Simulation summary

Al2B2N3P (space group Cm), (010) surface, 5.4 Å film
functional: DFT (PBEsol)
ionization potential: 4.94 eV

zincblende Si0.5Ge0.5 (space group #216), H_{i}⁰, 54-atom supercell
functional: hybrid DFT (HSE06)
highest spin magnetic moment among all atomic sites: 0.175 μB

Al4CuRu (space group #123)
functional: PW91
average DOS within approximately ±0.4 eV of the Fermi level: 0.482 states/eV per atom

BC2As (space group #25), H_{i}⁰, +1% biaxial (100) strain, 32-atom supercell, elemental reference states
functional: PET-MAD-S 1.6 (machine-learned potential)
formation enthalpy: 0.26 eV

MoTaN (space group #129)
functional: DFT (r2SCAN)
average DOS within approximately ±0.2 eV of the Fermi level: 0.243 states/eV per atom

Sn2CGe (space group #31), B_{C}, site fraction 1/8
functional: MACE-MPA-0 (machine-learned potential)
substitutional energy: -0.90 eV

SnGe2Te3 (space group Cm)
functional: HSE06@PBE
computed band-gap energy: 0.51 eV

ordered Cd0.6Zn0.4S0.6Se0.4 (space group #1)
functional: HSEsol
computed band-gap energy: 2.02 eV

ordered Ge1.5Si1.5N4 (space group #6), Ga_{Ge} (site 2 of 3), site fraction 1/6
functional: DFT (PBE)
unit-cell parameter a: 7.892 Å
b lattice parameter: 3.015 Å
c lattice constant: 7.923 Å
average distance from the dopant site to its 4 nearest neighbors: 1.889 Å
ΔV/V (per-atom volumes): 0.959 %

rhombohedral GeTe, Ge_{Te}⁰, 32-atom supercell
functional: HSEsol
highest spin magnetic moment among all atomic sites: 0.000 μB

GaInNAs (space group #156)
functional: DFT (PBEsol)
unit-cell parameter a: 3.746 Å
c lattice constant: 6.187 Å
ρ_calc: 6.039 g/cm3
avg. NN distance rNN: 2.131 Å
min. internuclear distance: 1.948 Å

ordered GaP0.5As0.5(11-20) slab (space group #156), 7.8 Å thick film
functional: HSE06@PBE
ionization potential: 5.72 eV

AlScO3 (space group #12)
functional: SevenNet-0 (machine-learned potential)
volume: 10.7 A^3/atom
measured: AlScO3 (Pnma): volume 9.30 Å³/atom (283 K, diffraction)

TaTiSiGe(100) slab (space group #59), 3.6 Å thick film
functional: DFT (PBE)
E_surf: 1.68 J/m^2

BeZnSi2C2S2, sheet
functional: vdW-DF-cx
average DOS within approximately ±0.4 eV of the Fermi level: 0.159 states/eV per atom

Ga2SeS (space group Pmn21)
functional: GW (G0W0@PBE)
computed band-gap energy: 2.17 eV

InYN2(110) slab (space group #123), 7.1 Å thick film
functional: DFT (PBEsol)
E_surf: 0.95 J/m^2

GaAl2P3 (space group I-4m2), (100) surface, 5.8 Å film
functional: DFT (PBE)
ionization potential: 5.58 eV

rutile-type CaBr2(001) slab, 11.0 Å thick film
functional: DFT (PBE)
E_vac − E_CBM: 2.18 eV

corundum-type Ti2O3 (space group R-3c), (0001) surface, 9.3 Å film
functional: DFT (PBEsol)
workfunction: 3.20 eV
measured: Ti2O3 (R-3c): work function 3.9 eV (single crystal, (10-12) face, UHV cleaved)

ordered Hf0.5Ti0.5IrSi2 (space group #6), Pt_{Ir} (site 1 of 2), site fraction 1/8
functional: DFT (PBE)
average DOS within approximately ±0.4 eV of the Fermi level: 0.487 states/eV per atom

Ge2Sb2Te5 (space group #8)
functional: PET-OMat-S (machine-learned potential)
volume: 32.3 A^3/atom

Zr2HfN3 (space group #164)
functional: DFT (r2SCAN)
remark: doubtful: it includes the strain energy of another functional's geometry
E_form: -1.99 eV per atom

ordered Co2Hf0.5Zr0.5Si2 (space group #123)
functional: PW91
remark: doubtful: it includes the strain energy of another functional's geometry
E_form: -0.76 eV per atom

ordered SnS1.5Se0.5 (space group #26), two-dimensional structure, 2-layer-thick film
functional: PBE+D3(BJ)
cleavage energy Ecl: 0.33 J/m^2

chalcopyrite GaCuSe2(110) slab (space group #122), 17.7 Å thick film
functional: hybrid DFT (HSE06)
computed smallest direct gap: 1.811 eV
measured: bulk GaCuSe2 (chalcopyrite, I-42d): band gap 1.68 eV

4H-Ge (space group #194), v_{Ge}⁰ (site 1 of 2), 72-atom cell, μi = μi(pure element)
functional: GFN1-xTB (tight binding)
formation enthalpy: 0.44 eV

NaGdSSe (space group R3m)
functional: SevenNet-0 (machine-learned potential)
elastic stiffness constant C44: 16.93 GPa

HgNa2O2(110) slab (space group #139), 4.9 Å thick film
functional: PBE0@PBE
E_vac − E_CBM: 2.12 eV

K2CsTeH (space group #123)
functional: PET-OMat-S (machine-learned potential)
volume: 35.8 A^3/atom

ordered Sn0.5Ge0.25Si0.25 (space group #156)
functional: MACE-MPA-0 (machine-learned potential)
Hill shear modulus: 18.01 GPa
E_VRH: 48.28 GPa
elastic stiffness constant C11: 73.41 GPa
elastic stiffness constant C12: 39.71 GPa
elastic stiffness constant C13: 33.56 GPa
elastic stiffness constant C33: 94.70 GPa

NaBiS2 (space group R-3m), (11-20) surface, 8.1 Å film
functional: DFT (r2SCAN)
E_vac − E_CBM: 2.76 eV